{"compound": "Al4P3As", "space_group": "P-4m2, No. 115", "system": "+1.5% biaxial strain parallel to (001)", "method": "GW (G₀W₀@PBEsol)", "calculated E_g (direct) [eV]": 2.014}
{"compound": "Ga2AlAs3", "space_group": "P3m1, No. 156", "system": "+1.2% biaxial strain parallel to (0001)", "method": "HSE06@PBE", "calculated E_g (direct) [eV]": 1.247}
{"compound": "MoSTe", "system": "2D sheet", "method": "PW91+SOC", "calculated E_g (direct) [eV]": 1.266}
{"compound": "α-Ge3N4", "system": "uniaxial strain ε = +2.4% along [0001]", "method": "HSE06@PBE", "calculated E_g (direct) [eV]": 3.727}
{"compound": "wurtzite BeTe", "space_group": "P63mc", "system": "-0.75% biaxial strain in the (0001) plane", "method": "HSE06@PBE", "calculated E_g (direct) [eV]": 3.674, "experiment": "unstrained BeTe (zinc blende, F-43m): smallest direct gap = 4.1 eV (300 K, optical reflection)"}
{"compound": "AlSb", "space_group": "F-43m", "method": "DFT-LDA", "calculated E_g (direct) [eV]": 1.534, "experiment": "smallest direct gap = 2.21 eV (298 K)"}
{"compound": "chalcopyrite CuAlSe2", "method": "HSE", "calculated E_g (direct) [eV]": 1.946, "experiment": "band gap = 2.65 eV"}
{"compound": "In2GaP3", "space_group": "P3m1, No. 156", "method": "HSE", "calculated E_g (direct) [eV]": 1.065}
{"compound": "SnSiGe2", "space_group": "I-42d", "method": "HSE06@PBE", "calculated E_g (direct) [eV]": 1.029}
{"compound": "Ge3Si3N8", "space_group": "R3", "system": "-0.75% uniaxial strain along [0001]", "method": "PBE0@PBE", "calculated E_g (direct) [eV]": 5.170}
{"compound": "In3GaSe4", "space_group": "P3m1, No. 156", "system": "uniaxial strain ε = +0.75% along [1-100]", "method": "r2SCAN+D4", "calculated E_g (direct) [eV]": 0.683}
{"compound": "TlTeCl", "system": "sheet", "method": "GLLB-SC", "calculated E_g (direct) [eV]": 1.867}